According to PBE+D3(BJ), BiSeBr (Pnma) (+1.6% uniaxial strain along [100]) has a unit-cell parameter a of 8.351 angstrom, a b of 4.109 angstrom, a lattice parameter c of 10.24 angstrom, a density of 6.956 g cm⁻³, a mean nearest-neighbour (NN) spacing of 2.858 angstrom and a minimum distance from Br to its nearest neighbors of 3.064 angstrom. As measured, BiSeBr (Pnma) has a = 8.214, b = 4.108, c = 10.477 Å (powder XRD, on the paper's own axes). As measured, unstrained BiSeBr (Pnma) has a density of 6.94 g/cm³ (298 K, X-ray). At the PBE+D3(BJ) level, WMoSe4 (P21/m) (-2.4% uniaxial strain along [100]) shows a unit-cell parameter a of 5.768 angstrom, a b of 3.296 angstrom, a lattice parameter c of 12.70 angstrom, a density of 8.207 g cm⁻³, a mean nearest-neighbour (NN) spacing of 2.542 angstrom and a minimum distance from Mo to its nearest neighbors of 2.511 angstrom. According to PBEsol, Cd2ZnS3 (C2) (-1% biaxial strain in the (001) plane) has a unit-cell parameter a of 12.56 angstrom, a b of 5.593 angstrom, a lattice parameter c of 8.067 angstrom, a density of 4.758 g cm⁻³, a mean nearest-neighbour (NN) spacing of 2.384 angstrom and a minimum distance from S to its nearest neighbors of 2.322 angstrom. According to PBE, K2LiCoP2 (Ibam) has a unit-cell parameter a of 5.972 angstrom, a b of 14.87 angstrom and a lattice parameter c of 5.898 angstrom. At the PBEsol level, a sheet of NbSe2 shows a unit-cell parameter a of 3.422 angstrom, a mean nearest-neighbour (NN) spacing of 2.588 angstrom and a z_max − z_min of the atomic positions of 3.344 angstrom. At the PBE+D3(BJ) level, SbSBr (Pnma) shows a unit-cell parameter a of 8.182 angstrom, a b of 3.929 angstrom, a lattice parameter c of 9.725 angstrom, a density of 4.965 g cm⁻³ and a mean nearest-neighbour (NN) spacing of 2.656 angstrom. In the lab, it shows a = 8.178, b = 3.934, c = 9.7 Å (diffraction, on the paper's own axes) and a density of 4.94 g/cm³ (298 K, X-ray). According to PBEsol, Mg2SnSiN4 (I-4) (-1% biaxial strain in the (001) plane) has a unit-cell parameter a of 4.664 angstrom, a lattice parameter c of 8.920 angstrom, a density of 4.304 g cm⁻³, a mean nearest-neighbour (NN) spacing of 1.881 angstrom, a minimum distance from N to its nearest neighbors of 1.764 angstrom and a longest center-to-vertex distance in the N coordination polyhedron of 1.764 angstrom. According to PBEsol, ScCu2GaO4 (P-3m1) has a unit-cell parameter a of 3.092 angstrom, a lattice parameter c of 11.39 angstrom, a density of 5.383 g cm⁻³, a mean nearest-neighbour (NN) spacing of 1.884 angstrom, a minimum distance from O to its nearest neighbors of 1.820 angstrom and a longest center-to-vertex distance in the O coordination polyhedron of 2.032 angstrom. According to PBE+U, La3MnSnO8 (Cmcm) has a unit-cell parameter a of 5.873 angstrom, a b of 17.91 angstrom and a lattice parameter c of 7.857 angstrom. At the PBE level, GeSi13 (R3m) (-1% uniaxial strain along [1-100]) shows a unit-cell parameter a of 3.854 angstrom, a lattice parameter c of 66.60 angstrom, a density of 2.530 g cm⁻³, a mean nearest-neighbour (NN) spacing of 2.363 angstrom, a minimum distance from Ge to its nearest neighbors of 2.382 angstrom and a longest center-to-vertex distance in the Ge coordination polyhedron of 2.422 angstrom. At the PBEsol level, GdZnPO (R-3m) shows a unit-cell parameter a of 3.881 angstrom, a lattice parameter c of 30.18 angstrom, a density of 6.824 g cm⁻³, a mean nearest-neighbour (NN) spacing of 2.320 angstrom, a minimum distance from P to its nearest neighbors of 2.363 angstrom and a longest center-to-vertex distance in the P coordination polyhedron of 2.520 angstrom. When it is measured, a = 3.918, c = 30.531 Å (single crystal, 300 K, single-crystal X-ray diffraction). At the PBEsol level, TiPtIr2Si4 (Pm) shows a unit-cell parameter a of 5.423 angstrom, a b of 3.565 angstrom, a lattice parameter c of 6.111 angstrom, a density of 10.40 g cm⁻³, a mean nearest-neighbour (NN) spacing of 2.425 angstrom and a β angle of the conventional unit cell of 90.40 degrees. According to PBE+D3(BJ), Cu2CdGeO4 (P-3m1) has a unit-cell parameter a of 3.072 angstrom, a lattice parameter c of 11.43 angstrom, a density of 6.683 g cm⁻³ and a mean nearest-neighbour (NN) spacing of 2.070 angstrom. At the r2SCAN level, YNbO4 (P-4m2) shows a unit-cell parameter a of 3.571 angstrom, a lattice parameter c of 5.395 angstrom, a density of 5.935 g cm⁻³ and a mean nearest-neighbour (NN) spacing of 2.093 angstrom. As measured, YNbO4 (β-fergusonite, C2/c) has a density of 5.57 g/cm³ (calculated from cell). At the rev-vdW-DF2 level, Ge2SiC (P3m1) shows a unit-cell parameter a of 3.029 angstrom, a lattice parameter c of 8.351 angstrom, a density of 4.639 g cm⁻³, a mean nearest-neighbour (NN) spacing of 2.064 angstrom, a minimum distance from C to its nearest neighbors of 1.852 angstrom and a longest center-to-vertex distance in the C coordination polyhedron of 2.035 angstrom. At the PBEsol level, SrPbHf2O6 (P4/mmm) shows a unit-cell parameter a of 4.119 angstrom, a lattice parameter c of 8.241 angstrom, a density of 8.883 g cm⁻³ and a mean nearest-neighbour (NN) spacing of 2.226 angstrom. According to r2SCAN, Li2SiO3 (Cmc21) (-2.4% biaxial strain in the (001) plane) has a unit-cell parameter a of 9.135 angstrom, a b of 5.229 angstrom, a lattice parameter c of 4.721 angstrom, a density of 2.650 g cm⁻³, a mean nearest-neighbour (NN) spacing of 1.702 angstrom and a minimum distance from O to its nearest neighbors of 1.590 angstrom. As measured, Li2SiO3 (Cmc21) has a = 9.394, b = 5.404, c = 4.649 Å (298 K, diffraction, on the paper's own axes). As measured, unstrained Li2SiO3 (Cmc21) has a density of 2.52 g/cm³. According to PBEsol, Ba2ZrTiO6 (P4/mmm) has a unit-cell parameter a of 5.749 angstrom, a lattice parameter c of 4.101 angstrom, a density of 6.245 g cm⁻³, a mean nearest-neighbour (NN) spacing of 2.174 angstrom, a minimum distance from Ti to its nearest neighbors of 1.967 angstrom and a longest center-to-vertex distance in the Ti coordination polyhedron of 2.051 angstrom. According to PBE, PbZrNAs (P3m1) has a unit-cell parameter a of 3.492 angstrom, a lattice parameter c of 8.752 angstrom, a density of 6.960 g cm⁻³ and a mean nearest-neighbour (NN) spacing of 2.479 angstrom. According to PBE, Pb2NbSnO6 (P4/mmm) has a unit-cell parameter a of 4.133 angstrom, a lattice parameter c of 8.276 angstrom, a density of 8.480 g cm⁻³ and a mean nearest-neighbour (NN) spacing of 2.206 angstrom. According to PBE, Li2SrTa2S7 (I4/mmm) (at 8 GPa) has a unit-cell parameter a of 4.803 angstrom, a lattice parameter c of 18.82 angstrom, a density of 5.263 g cm⁻³, a mean nearest-neighbour (NN) spacing of 2.439 angstrom, a minimum distance from Sr to its nearest neighbors of 3.228 angstrom and a longest center-to-vertex distance in the Sr coordination polyhedron of 3.396 angstrom. According to PBE+D3(BJ), Al2SeS (R3m) (at 3 GPa) has a unit-cell parameter a of 3.580 angstrom, a lattice parameter c of 45.94 angstrom, a density of 3.224 g cm⁻³, a mean nearest-neighbour (NN) spacing of 2.357 angstrom, a minimum distance from Se to its nearest neighbors of 2.402 angstrom and a longest center-to-vertex distance in the Se coordination polyhedron of 2.403 angstrom. At the r2SCAN level, KNiPS4 (P42/mnm) (+2% biaxial strain in the (001) plane) shows a unit-cell parameter a of 8.446 angstrom, a lattice parameter c of 10.67 angstrom, a density of 2.243 g cm⁻³, a mean nearest-neighbour (NN) spacing of 2.254 angstrom, a minimum distance from P to its nearest neighbors of 2.041 angstrom and a longest center-to-vertex distance in the P coordination polyhedron of 2.047 angstrom. According to PBE, L12 ScAl3 (at 4 GPa) has a unit-cell parameter a of 4.049 angstrom, a density of 3.150 g cm⁻³, a mean nearest-neighbour (NN) spacing of 2.863 angstrom, a minimum distance from Al to its nearest neighbors of 2.863 angstrom, a longest center-to-vertex distance in the Al coordination polyhedron of 2.863 angstrom and a volume change of -4.129 %. As measured, ScAl3 (cubic, Pm-3m) at ambient pressure has a = 4.104 Å. As measured, ScAl3 (Pm-3m) at ambient pressure has a density of 3.032 g/cm³ (X-ray density). At the r2SCAN level, TiHf2NbC4 (C2/m) (-0.8% biaxial strain in the (100) plane) shows a unit-cell parameter a of 10.66 angstrom, a b of 3.174 angstrom, a lattice parameter c of 5.494 angstrom, a density of 9.901 g cm⁻³, a mean nearest-neighbour (NN) spacing of 2.231 angstrom and a minimum distance from Hf to its nearest neighbors of 2.267 angstrom. According to PBEsol, a nanosheet of BiSb3Se3Te3 (+3% uniaxial strain in its plane, at right angles to a shortest lattice vector) has a unit-cell parameter a of 4.115 angstrom, a b of 7.399 angstrom, a mean nearest-neighbour (NN) spacing of 2.860 angstrom, a z_max − z_min of the atomic positions of 7.258 angstrom, a minimum distance from Se to its nearest neighbors of 2.709 angstrom and a longest center-to-vertex distance in the Se coordination polyhedron of 2.937 angstrom. According to PBE, ZrTi3O8 (P2/m) (-1.5% biaxial strain in the (100) plane) has a unit-cell parameter a of 4.786 angstrom, a b of 3.010 angstrom, a lattice parameter c of 9.275 angstrom, a density of 4.509 g cm⁻³, a mean nearest-neighbour (NN) spacing of 1.981 angstrom and a minimum distance from O to its nearest neighbors of 1.964 angstrom. According to PBE, FeNiGe (P63/mmc) has a unit-cell parameter a of 4.081 angstrom, a lattice parameter c of 5.103 angstrom, a density of 8.444 g cm⁻³, a mean nearest-neighbour (NN) spacing of 2.421 angstrom, a minimum distance from Ni to its nearest neighbors of 2.356 angstrom and a longest center-to-vertex distance in the Ni coordination polyhedron of 2.679 angstrom. Measurements on FeNiGe (P63/mmc) find a = 4.025, c = 5.085 Å (300 K, powder X-ray diffraction). According to PBE+D3(BJ), Bi4S3Te3 (R3m) (+1.5% biaxial strain in the (001) plane) has a unit-cell parameter a of 4.251 angstrom, a lattice parameter c of 56.60 angstrom, a density of 7.395 g cm⁻³, a mean nearest-neighbour (NN) spacing of 2.966 angstrom, a minimum distance from Te to its nearest neighbors of 3.029 angstrom and a longest center-to-vertex distance in the Te coordination polyhedron of 3.045 angstrom. According to PBEsol, K4Sb3Br3 (Cm) has a unit-cell parameter a of 9.233 angstrom, a b of 8.439 angstrom, a lattice parameter c of 10.10 angstrom, a density of 3.513 g cm⁻³, a mean nearest-neighbour (NN) spacing of 3.062 angstrom and a β angle of the conventional unit cell of 113.8 degrees. At the rev-vdW-DF2 level, orthorhombic CoTe2 shows a unit-cell parameter a of 5.327 angstrom, a b of 6.272 angstrom, a lattice parameter c of 3.893 angstrom, a density of 8.022 g cm⁻³, a mean nearest-neighbour (NN) spacing of 2.569 angstrom and a minimum nearest-neighbour distance for Co of 2.569 angstrom. In experiments on it, a = 5.318, b = 6.319 Å (orthorhombic marcasite, single crystal, 293 K, Pnnm setting, single-crystal X-ray diffraction, on the paper's own axes) and the density is 8 g/cm³ (marcasite, from X-ray cell). According to LDA, PbFCl (F-43m) has a unit-cell parameter a of 6.404 angstrom, a density of 6.616 g cm⁻³ and a mean nearest-neighbour (NN) spacing of 2.773 angstrom. Experiment gives PbFCl (matlockite, P4/nmm) a density of 7.05 g/cm³.